Calculated properties

Crystal	Space group	Case	Method	Result	measured
Li3CeSb2	P-3m1	-	DFT (PBEsol)	magnetic moment 0.2 μB/atom	-
R-Nb₂O₅	No. 12	ε = +2.4% along [001], all other strain components zero	r2SCAN meta-GGA	orientationally averaged effective hole mass (harmonic average) 1.992 m_e; strain energy 4.667 meV atom⁻¹; stress along the uniaxial loading direction (positive for tension) 4.484 GPa	-
YMn2GeSi	I4mm	-	rMS-RPBEl	average DOS within approximately ±0.2 eV of the Fermi level 0.522 states/eV per atom; spin polarization near the Fermi level -36.87 %; highest spin moment of any atom 2.183 μB	-
Mo3Te4	R-3	-0.8% biaxial strain in the (11-20) plane	PET-MAD-S 1.6 (machine-learned potential)	cell volume per atom 26 Å³/atom	unstrained Mo3Te4 (R-3): volume = 24.94 Å³/atom (293 K, diffraction)